According to DD-r2SCANH+SOC, Rb3TeF [Pm-3m] (+3% (001) biaxial strain, out-of-plane dimension fixed) has a calculated minimum direct band gap of 3.684 eV.
At the WC level, MgTe (magnesium telluride) [F-43m] (-3% (111) biaxial strain, out-of-plane dimension fixed) shows a calculated minimum direct band gap of 2.518 eV. In the lab, unstrained MgTe (F-43m) shows a band gap of 3.6 eV.
At the DD-PBE0 level, chalcopyrite silver aluminium sulfide (+2.4% (001) biaxial strain, out-of-plane dimension fixed) shows a calculated minimum direct band gap of 3.121 eV. When unstrained AgAlS2 (chalcopyrite, I-42d) is measured, the band gap is 3.13 eV.
At the HSE level, MgCd2S3 [P-3m1] shows a calculated minimum direct band gap of 2.519 eV.
At the HSE level, MgZn3Se3Te [P3m1] shows a calculated minimum direct band gap of 1.514 eV.
According to HSE, ordered Ga0.5Al0.5N [R-3m] (uniaxially strained by +2.25% along [0001], zero transverse strain) has a calculated minimum direct band gap of 3.706 eV.
At the r2SCANh level, K2LiInF6 [Fm-3m] shows a calculated minimum direct band gap of 7.566 eV.
According to HSE, MgZnSeTe [Cc] has a calculated minimum direct band gap of 2.723 eV.
According to r²SCAN, Sn2Ge2SSe3 [Pm] has a calculated minimum direct band gap of 1.223 eV.
According to HSE, GaAl2As3 [C2221] has a calculated minimum direct band gap of 2.085 eV.
At the HSE level, LuScAu2O6 [P2/m] (using the ScGaAu2O6 cell parameters) shows a calculated minimum direct band gap of 2.391 eV.
According to HSE, Rb2MgSiO4 [I-42m] has a calculated minimum direct band gap of 5.411 eV.
According to r²SCAN, AlGe2Sb [I-42d] (+1.6% biaxial strain in the (001) plane, other dimensions held) has a calculated minimum direct band gap of 0.367 eV.
According to PBE0, ordered Mg0.75Zn0.25O [P3m1] has a calculated minimum direct band gap of 4.546 eV.
At the HSE06+D3(BJ) level, BSe (boron monoselenide) [R-3m] (+2% (0001) biaxial strain, out-of-plane dimension fixed) shows a calculated minimum direct band gap of 3.717 eV.
According to M11, Rb2Au2Se3S [Amm2] has a calculated minimum direct band gap of 6.212 eV.
According to HSE, BaPbBO3Br [P3] (-2.4% equibiaxial strain in (0001)) has a calculated minimum direct band gap of 5.276 eV.
At the evGW@r2SCAN level, chalcopyrite zinc tin arsenide (+1% (001) biaxial strain, out-of-plane dimension fixed) shows a calculated minimum direct band gap of 0.525 eV. As measured, unstrained ZnSnAs2 (I-42d) has a band gap of 0.67 eV.
At the HSE level, AgZn2GaO4 [I-42m] shows a calculated minimum direct band gap of 1.903 eV.
According to HSE, Ag3As11 [Cm] (-2% equibiaxial strain in (001)) has a calculated minimum direct band gap of 1.058 eV and a strain energy per atom of 4.516 meV per atom.
According to r²SCAN, LaAgCdAs2 [P3m1] (using the LaAgCdP2 cell parameters) has a calculated minimum direct band gap of 1.010 eV.
At the DD-r2SCANH level, MgZn5SSe5 [Pm] shows a calculated minimum direct band gap of 3.130 eV.
At the DD-RSH-CAM level, monoclinic gallium(III) sulfide [Cc] (-1.2% equibiaxial strain in (001)) shows a calculated minimum direct band gap of 3.526 eV. In the lab, unstrained Ga2S3 (monoclinic, Cc) shows a band gap of 3.05 eV (single crystal, 300 K, thermoreflectance).
At the DSH level, M-yttrium tantalate (under an applied pressure of 4.5 GPa) shows a calculated minimum direct band gap of 7.002 eV. Experiment gives YTaO4 (C2/c) at ambient pressure a band gap of 5.0 eV (transmittance).